{"compound": "Tl₂BaF₄", "space_group": "I4/mmm, #139", "method": "an optimally tuned hybrid with spin-orbit coupling", "calculated band gap Eg [eV]": 5.73}
{"compound": "LiTh₃AsO₅", "space_group": "R-3m, #166", "method": "HSE06 hybrid DFT", "calculated band gap Eg [eV]": 0.00}
{"compound": "NbSe2Cl2", "space_group": "C2/m", "method": "an optimally tuned hybrid with spin-orbit coupling", "calculated band gap Eg [eV]": 1.53}
{"compound": "SnO₂", "space_group": "I-42d, #122", "system": "spin polarization neglected", "method": "r2SCAN meta-GGA", "calculated band gap Eg [eV]": 2.96, "observed": "SnO2 (tetragonal): band gap = 3.6 eV (bulk value)"}
{"compound": "KBaSb₂O₆", "space_group": "Fm-3m, #225", "method": "r²SCAN+rVV10", "calculated band gap Eg [eV]": 0.00}
{"compound": "Ag₂SeI₆", "space_group": "C2/m, #12", "method": "HSE06 with spin-orbit coupling", "calculated band gap Eg [eV]": 1.08}
{"compound": "PbO", "space_group": "P21/c", "method": "DD-r²SCANH with spin-orbit coupling", "calculated band gap Eg [eV]": 3.10, "observed": "PbO (phase not stated): band gap = 2.8 eV"}
{"compound": "Sn₂TeCl₂", "space_group": "P-3m1, #164", "method": "HSE06 hybrid DFT", "calculated band gap Eg [eV]": 1.76}
{"compound": "OsB₂", "space_group": "P6₃/mmc, #194", "method": "HSE06+D3", "calculated band gap Eg [eV]": 0.00, "observed": "OsB2 (Pmmn): band gap = 0 eV (a metal, no gap)"}
{"compound": "NiSnS2Br2", "space_group": "R-3m", "method": "HSE06 hybrid DFT", "calculated band gap Eg [eV]": 2.41}
{"compound": "Bi2IBr", "space_group": "C2/m", "method": "r²SCAN+D4", "calculated band gap Eg [eV]": 0.88, "observed": "BiBr0.5I0.5 (alloy, C2/m): band gap = 0.1 eV (77 K, laser ARPES on cleaved)"}
{"compound": "HfS3", "space_group": "P21/m", "method": "HSE06 with spin-orbit coupling", "calculated band gap Eg [eV]": 1.97, "observed": "optical gap = 1.95 eV (ZrSe3 type, diffuse reflectance spectroscopy)"}
{"compound": "CsTh₂S₆", "space_group": "Imm2, #44", "method": "r²SCAN+rVV10", "calculated band gap Eg [eV]": 0.00}
{"compound": "MgSnP2", "space_group": "I-42d", "method": "HSE06 hybrid DFT", "calculated band gap Eg [eV]": 2.14}
{"compound": "TlAlO₂", "space_group": "I-42d, #122", "method": "HSE06 hybrid DFT", "calculated band gap Eg [eV]": 3.66}
{"compound": "Cu₂Nb₈O₂₁", "space_group": "C2/m, #12", "method": "HSE06 hybrid DFT", "calculated band gap Eg [eV]": 2.12, "observed": "band gap = 1.65 eV (powder, UV-vis diffuse reflectance)"}
{"compound": "BaScO₂(OH)", "space_group": "Pmc2₁, #26", "method": "DD-r²SCANH with spin-orbit coupling", "calculated band gap Eg [eV]": 5.94}
{"compound": "Rb₃Tl₂Cl₅", "space_group": "P4/mmm, #123", "method": "r²SCAN+rVV10", "calculated band gap Eg [eV]": 3.48}
{"compound": "CuHg2SbF6", "space_group": "P-31m", "method": "r²SCAN+rVV10", "calculated band gap Eg [eV]": 0.00}
{"compound": "AgBrCl₄", "space_group": "I4/mcm, #140", "method": "r²SCAN+rVV10", "calculated band gap Eg [eV]": 1.26}
{"compound": "BiTeCl", "space_group": "Pnma, #62", "method": "HSE06 hybrid DFT", "calculated band gap Eg [eV]": 1.92, "observed": "BiTeCl (P63mc): band gap = 0.77 eV (an absorption edge that doping may raise slightly, at 5 K, by infrared transmission, on thin flakes)"}
{"compound": "Na₂UO₄", "space_group": "Cmmm, #65", "method": "HSE06 hybrid DFT", "calculated band gap Eg [eV]": 4.01}
{"compound": "Be₂Re₂N₃", "space_group": "P-3m1, #164", "method": "r2SCAN meta-GGA", "calculated band gap Eg [eV]": 0.00}
{"compound": "TeSe₂", "space_group": "C2, #5", "method": "optB86b-vdW", "calculated band gap Eg [eV]": 0.24}